Simulation summary

[SOGGA] hexagonal MnCoGe [P6₃/mmc], -0.75% uniaxial strain parallel to [11-20]: computed bandgap energy = 0.00 eV
[HSE03] tetragonal FeCoPd₆ [P4/mmm]: computed bandgap energy = 0.00 eV
[r2SCAN meta-GGA] orthorhombic MgSnO₂ [Pmn2₁], using the CdSnO₂ cell parameters: computed bandgap energy = 2.45 eV
[DFT (PBEsol)] hexagonal CaAg₂Al [P6₃/mmc]: computed bandgap energy = 0.00 eV
[DFT (PBEsol)] B20 RuGe [P213], -0.75% uniaxial strain along [001] (remark: doubtful: the gap is so narrow that the bands may be crossed or inverted): computed bandgap energy = 0.11 eV; vs expt.: unstrained RuGe (B20 cubic, P213): band gap 0.15 eV (ceramic, electrical resistivity)
[r2SCAN meta-GGA] BaZrHf2O7 [C2]: computed bandgap energy = 4.11 eV
[r2SCAN+D3(BJ)] orthorhombic TaPtTe₅ [Cmcm], (010) in-plane biaxial strain of -1.5%: computed bandgap energy = 0.00 eV
[HSE06 hybrid DFT] tetragonal CaNiO₂ [P4/mmm], 4 GPa (remark: doubtful): computed bandgap energy = 1.57 eV
[HSE06 hybrid DFT] tetragonal Y₄LuP₅ [I4/m], (001)-plane biaxial strain: +3%, cell clamped out of plane: computed bandgap energy = 0.00 eV
[N12-SX] hexagonal CaZnSi [P6₃/mmc], (0001) in-plane biaxial strain of -2.25%: computed bandgap energy = 0.00 eV
[GW (G₀W₀@r2SCAN)] C8H6CrS4 [P-1]: computed bandgap energy = 3.14 eV
[HSE06 hybrid DFT] anticotunnite dimagnesium silicide, +1.6% uniaxial strain parallel to [001]: computed bandgap energy = 0.00 eV; vs expt.: unstrained Mg2Si (antifluorite, Fm-3m): band gap 0.77 eV (0 K, indirect)
[TM] trigonal CaBi₂O₆ [P-31m]: computed bandgap energy = 1.44 eV
[MS0] monoclinic Ca₄H₆BrCl [C2/m], -3% uniaxial strain parallel to [010]: computed bandgap energy = 2.45 eV
[AM05] tetragonal PtTe [P4₂/m]: computed bandgap energy = 0.00 eV; vs expt.: PtTe (orthorhombic): band gap 0 eV (a metal, no gap)
[N12] La6TiNbBi10 [P-31m]: computed bandgap energy = 0.00 eV
[r2SCAN meta-GGA] MoReS2Te2 [Cm]: computed bandgap energy = 0.00 eV
[B3LYP] Cd2Mg6S5Te3 [P3m1], -1% biaxial strain in the (0001) plane: computed bandgap energy = 1.68 eV
[HSE06 hybrid DFT] trigonal SbGaN₂ [P3m1], 3 GPa: computed bandgap energy = 0.29 eV
[PBEsol+DMFT] tetragonal Nb₅Ta₄Co [P4/mmm]: computed bandgap energy = 0.00 eV
[HSE06 hybrid DFT] tetragonal HfIr₅Al₄ [P4/mmm]: computed bandgap energy = 0.00 eV
[r2SCAN0] monoclinic Ca₂LaInS₄ [P2/m], (001)-plane biaxial strain: +2.4%, cell clamped out of plane: computed bandgap energy = 1.49 eV
[HSE06 hybrid DFT] tetragonal Pd₂NiSn [P4/nmm]: computed bandgap energy = 0.00 eV
[HSE06 hybrid DFT] cubic TiCr₂ [Fd-3m], +2.4% uniaxial strain parallel to [111]: computed bandgap energy = 0.00 eV
[DFT-LDA] orthorhombic PtNO₂F₆ [Cmmm], +0.8% uniaxial strain parallel to [010]: computed bandgap energy = 0.00 eV
[LAK] trigonal Al₄B₂P₅Sb [P3m1]: computed bandgap energy = 0.00 eV
[HSE06 hybrid DFT] hexagonal Mg₃RuPd₂Si₃ [P-62m]: computed bandgap energy = 0.00 eV
[HSE06 hybrid DFT] GePb8C3 [P3m1], +1% biaxial strain in the (0001) plane, other dimensions held: computed bandgap energy = 0.00 eV
[PBEsol+DMFT] orthorhombic Ni₅Al [Pmmn]: computed bandgap energy = 0.00 eV
[optB88-vdW] orthorhombic Ta₃B₄ [Immm]: computed bandgap energy = 0.00 eV
[r2SCANh] tetragonal ordered GaAs₀.₂Sb₀.₈ [I-4]: computed bandgap energy = 0.86 eV; vs expt.: GaAs0.2Sb0.8 (alloy, F-43m): band gap 0.68 eV (polycrystal, 300 K, optical)
[revM06] rhombohedral KNaBeGeF₆ [R3]: computed bandgap energy = 7.66 eV